Simulation summary

We ran HSE06 on Ba4Y3F17 (P1) and found that its calculated least direct gap is 8.97 eV and its calculated band gap with spin-orbit coupling is 8.96 eV.
We ran GW (G0W0 from HSE06) on HgCdTeS (R3m) and found that its calculated least direct gap is 0.50 eV, its quasiparticle weight at valence top is 0.70 and its quasiparticle weight at conduction bottom is 0.72.
We ran HSE06 on KBiP4O12 (P21/c) and found that its calculated least direct gap is 6.61 eV, its calculated band gap with spin-orbit coupling is 5.32 eV and its calculated least direct gap with spin-orbit coupling is 5.34 eV.
We ran HSE06 on NaCeVF6 (P-31c) and found that its calculated least direct gap is 3.72 eV.
We ran HSE06 on Er2Cu(SO4)2(TeO3)2 (P-1) (remark: 4f levels left out) and found that its calculated least direct gap is 4.36 eV and its calculated band gap with spin-orbit coupling is 4.33 eV.
When Rb3HoAc2Te6 (C2/m) is calculated with r2SCAN+rVV10 (remark: 4f levels left out), the calculated least direct gap is 2.34 eV.
When CuV3O8 (P-1) is calculated with HSE06, the calculated least direct gap is 2.58 eV.
When C34H20N2O8 (P-1) is calculated with r2SCAN+rVV10, the calculated least direct gap is 1.02 eV.
We ran HSE06 on LiCuU2O2Se2 (P-4m2) and found that its calculated least direct gap is 1.44 eV.
We ran HSE06 on RbCaVF6 (Imma) and found that its calculated least direct gap is 3.63 eV.
We ran r2SCAN on Y2W2O9 (Pbcn) and found that its calculated least direct gap is 2.90 eV and its calculated band gap with spin-orbit coupling is 2.73 eV.
We ran HSE06 on Rb2SeS2 (Cmc21) and found that its calculated least direct gap is 2.08 eV and its calculated band gap with spin-orbit coupling is 2.06 eV.
When TlScP2S6 (Fdd2) is calculated with HSE06, the calculated least direct gap is 3.31 eV, the calculated band gap with spin-orbit coupling is 3.26 eV and the calculated least direct gap with spin-orbit coupling is 3.29 eV.
We ran HSE06 on zircon-type HoVO4 (remark: 4f levels left out) and found that its calculated least direct gap is 4.48 eV. In the lab, it shows a band gap of 3.79 eV (optical absorption).
We ran r2SCAN+U on LaCoB3O7 (Cmme) and found that its calculated least direct gap is 3.10 eV.
We ran HSE06 on NaHS3 (P21) and found that its calculated least direct gap is 2.87 eV and its calculated band gap with spin-orbit coupling is 2.74 eV.